Computed values

At the PBEsol level, a (100)-oriented Rh2CoSb surface (I4/mmm) (5.9 Å thick layer) shows a net spin moment of 0.48 μB per atom.

At the r2SCAN+rVV10 level, the (100) surface of CoPt2 (I4/mmm) (6.7 Å film) shows a net spin moment of 1.01 μB per atom.

At the HSE06 level, Ga2CrAlO6 (R3) shows a net spin moment of 0.30 μB per atom.

At the r2SCAN level, a (001)-oriented A15 iron surface (11.6 Å thick layer) shows a net spin moment of 2.75 μB per atom.

At the PBEsol level, the (110) surface of TaNbCrFe (P4mm) (6.5 Å film) shows a net spin moment of 0.42 μB per atom.

According to r2SCAN, a (10-11)-oriented HfFe6Sn6 surface (P6/mmm) (8.1 Å thick layer) (remark: not the ground state) has a net spin moment of 1.26 μB per atom.

According to r2SCAN+D3(BJ), Hf2VS2Se4 (Cm) has a net spin moment of 0.13 μB per atom.

According to WC, Mn8Fe3NiAs4 (P-43m) (remark: doubtful) has a net spin moment of 0.75 μB per atom.

According to PBEsol, a (100)-oriented CoPd2 surface (C2/m) (14.5 Å thick layer) has a net spin moment of 0.89 μB per atom.

At the HSE12 level, a (110)-oriented Fe5Pt2Pd2Ni surface (P4mm) (7.5 Å thick layer) shows a net spin moment of 1.89 μB per atom.

According to PBEsol, a (001)-oriented CoCu8 surface (I4/mmm) (7.1 Å thick layer) (remark: doubtful) has a net spin moment of 0.06 μB per atom.

According to r2SCAN, Ni3Fe (P63/mmc) has a net spin moment of 1.31 μB per atom. Experimentally, Ni3Fe (Pm-3m) has a saturation moment per atom of 1.183 μB (magnetic induction).